With PET-MAD-S 1.6 (machine-learned potential), we obtain for Nb3Al3C5 in P63/mmc (remark: without LO-TO splitting) a top optical phonon of 870 cm⁻¹. With rigid-ion Morse (force field), we obtain for LiNbO3-type MgTiO3 in R3c an elastic constant C44 of 98.02 GPa, a Poisson's ratio (Hill average) of 0.274, a longitudinal speed of sound in a polycrystal of 9.267 km/s, a transverse speed of sound in a polycrystal of 5.171 km/s and an elastic Debye temperature of 788.2 K. Measurements on MgTiO3 (R-3) find a Debye temperature of 687 K (from elastic constants, from the density and sound velocities measured by Liebermann). Measurements on MgTiO3 (ilmenite structure, R-3) find a longitudinal speed of sound of 8.38 km/s (polycrystal) and a transverse speed of sound of 4.49 km/s (polycrystal). Calculations on ReRu in P3m1 (+3% biaxial strain in the (0001) plane) with r²SCAN yield a density of states within about 0.2 eV of the Fermi level of 0.709 states/eV per atom. With PET-OMAD-S (machine-learned potential), we obtain for PNbAs2I2 in No. 44 a volume of 26 Å³ per atom.